We ran r2SCAN meta-GGA on MnPtCl6 [R-3, no. 148] and found that its net magnetization is 0.00 μB per atom.
Measurements on MoTe2 (P63/mmc) find a density of 7.78 g/cm³. When 2H-MoTe2 is calculated with r²SCAN+D4, the D_calc is 7.51 g/cm³ and the energy above the lowest-energy combination of other phases is -79 meV per atom.
We ran r2SCAN meta-GGA on CaTi2O5 [Cmcm, no. 63] and found that its average volume per atom is 12.6 Å^3/atom.
We ran r2SCAN meta-GGA on Rb2NaLaSb2 [Ibam, no. 72] and found that its calculated minimum direct energy gap is 1.34 eV.
When Cr5Ir2Si [Pmm2] is calculated with DFT (PBE), the average volume per atom is 12.5 Å^3/atom.
When KCr2SbO6 [P63/m, no. 176] is calculated with r2SCAN meta-GGA, the largest local moment is 2.42 Bohr magnetons, the magnetisation μ_0M is 0.00 T and the ferromagnetic stabilization energy relative to the lowest competing magnetic order is -0.6 meV per magnetic atom.
We ran r2SCAN meta-GGA on GdRuB4 [Cmmm, no. 65] and found that its D_calc is 8.11 g/cm³, its energy above the lowest-energy combination of other phases is -47 meV per atom, its E_coh is 6.49 eV/atom and its density of states at the Fermi level is 0.16 per eV per atom.
We ran HSE06 hybrid DFT on CaMnO2 [R-3m, no. 166] and found that its net magnetization is 0.00 μB per atom.
When KVBr2F2 [P4/mmm, no. 123] is calculated with r²SCAN+U+rVV10, the enthalpy of formation is -2.29 eV/atom.
When HfTaCo [Fmmm, no. 69] is calculated with r2SCAN meta-GGA, the net magnetization is 0.00 μB per atom.
We ran r²SCAN+rVV10 on TiNF [Pmmn] and found that its enthalpy of formation is -2.52 eV/atom.
When CoMnF4 [Cmmm] (element: Mn) is calculated with r²SCAN+U+V (U and V by linear response), the DFT+U+V bandgap E_g (r2SCAN functional) is 4.29 eV.
We ran r2SCAN meta-GGA on RaBaZr2O6 [Fm-3m, no. 225] and found that its net magnetization is 0.00 μB per atom.
We ran HSE06 hybrid DFT on Rb2WNF5 [Cm, no. 8] and found that its calculated minimum direct energy gap is 4.82 eV.
When anti-NiAs-type MoH is calculated with r2SCAN meta-GGA, the average volume per atom is 8.7 Å^3/atom.
When NbNBr [Pmmn, no. 59] is calculated with r2SCAN meta-GGA, the net magnetization is 0.00 μB per atom.
When Nb2GaB2 [P4/mbm, no. 127] is calculated with r2SCAN meta-GGA, the D_calc is 7.72 g/cm³, the E_coh is 6.07 eV/atom and the density of states at the Fermi level is 0.54 per eV per atom.
When KAuO2 [Cmcm, no. 63] is calculated with r²SCAN+rVV10, the net magnetization is 0.00 μB per atom.
We ran HSE06 hybrid DFT on CdV2O5Cl2 [P21/m, no. 11] and found that its calculated minimum direct energy gap is 1.85 eV.
When EuSbO4 [P2/c, no. 13] is calculated with r2SCAN meta-GGA, the enthalpy of formation is -2.28 eV/atom.
We ran HSE06 hybrid DFT on LiCaAgC4 [Cm] and found that its calculated minimum direct energy gap is 3.56 eV.
We ran r2SCAN meta-GGA on YMn2Si2 [I4/mmm, no. 139] and found that its enthalpy of formation is -0.63 eV/atom.
When LiMnTe2 [Cm, no. 8] is calculated with r2SCAN meta-GGA, the enthalpy of formation is -0.61 eV/atom.
In the lab, Li2BeF4 (R-3) shows a volume of 10.82 Å³/atom (diffraction). When Li2BeF4 [Pmn21, no. 31] is calculated with r2SCAN meta-GGA, the average volume per atom is 10.2 Å^3/atom.
We ran HSEsol on ordered CdBr0.75Cl1.25 [R3m, no. 160] and found that its calculated minimum direct energy gap is 4.33 eV, its D_calc is 4.34 g/cm³ and its energy above the lowest-energy combination of other phases is 2 meV per atom.
We ran r2SCAN meta-GGA on Dy3Mg6Ge5 [R-3m, no. 166] (remark: 4f moments left out) and found that its net magnetization is 0.00 μB per atom.
We ran HSE06 hybrid DFT on K2BaAg2(CN)4 [I-4m2, no. 119] and found that its calculated minimum direct energy gap is 1.01 eV.
When RbMn2AsO [I4mm, no. 107] is calculated with r2SCAN meta-GGA, the D_calc is 4.56 g/cm³ and the E_coh is 3.60 eV/atom.
We ran r2SCAN meta-GGA on La3Pt4Si4 [Immm, no. 71] and found that its net magnetization is 0.00 μB per atom.
Experiment gives Li2CuO2 (Immm) an ordered moment of 0.92 μB (for Cu, very low temperature) and a saturation moment per atom of 0.198 μB (single crystal, in a saturating field, 1.45 K, pulsed-field magnetization to 60 T). We ran HSE06 hybrid DFT on Li2CuO2 [Immm, no. 71] and found that its largest local moment is 0.71 Bohr magnetons, its magnetisation μ_0M is 0.00 T and its ferromagnetic stabilization energy relative to the lowest competing magnetic order is -1 meV per magnetic atom.
We ran r2SCAN meta-GGA on Na2AcBiO4 [C2, no. 5] and found that its enthalpy of formation is -2.14 eV/atom.
When Ni9H [I4/mmm, no. 139] is calculated with r2SCAN meta-GGA, the D_calc is 9.08 g/cm³, the energy above the lowest-energy combination of other phases is 24 meV per atom and the E_coh is 4.40 eV/atom.